Sc2TcOs (Fm-3m) | r²SCAN | mean atomic volume: 17 Å3/atom
Ta4PTe4 (P4/mcc) | r2SCAN+rVV10 | mean atomic volume: 29 Å3/atom
Ba2Ag2O (P-3m1) | r²SCAN | mean atomic volume: 28 Å3/atom
Mg2IrH4 (I4/mmm) | r²SCAN | mean atomic volume: 10 Å3/atom
K2Si4O9 (C2) | r²SCAN | mean atomic volume: 16 Å3/atom [observed: K2Si4O9 (P63/m): volume 12.00 Å³/atom (diffraction)]
Li2TiGeO5 (P1) | r2SCAN+rVV10 | mean atomic volume: 12 Å3/atom
TaNbO4Cl2 (P21/m) | r2SCAN+rVV10 | mean atomic volume: 16 Å3/atom
CsAuH2 (I4/mcm) | r2SCAN+rVV10 | mean atomic volume: 21 Å3/atom
Ba2LaSbO6 (C2/m) | r²SCAN | mean atomic volume: 16 Å3/atom
BaB2Se4 (I4/m) | r2SCAN+rVV10 | mean atomic volume: 23 Å3/atom
LiSc(CN2)2 (R-3m) | r2SCAN+D4 | mean atomic volume: 11 Å3/atom
MgHg (Pm-3m) | r²SCAN | mean atomic volume: 21 Å3/atom [observed: volume 20.35 Å³/atom (diffraction)]
MoRhB (Pnma) | r²SCAN | mean atomic volume: 12 Å3/atom
RbBeSb (P6_3/mmc) | r²SCAN | mean atomic volume: 30 Å3/atom
CeRh6Si4 (P-6m2) | GGA-PBE | mean atomic volume: 15 Å3/atom
K2CO3 (P21/c) | r²SCAN | mean atomic volume: 16 Å3/atom [observed: volume 15.66 Å³/atom (diffraction)]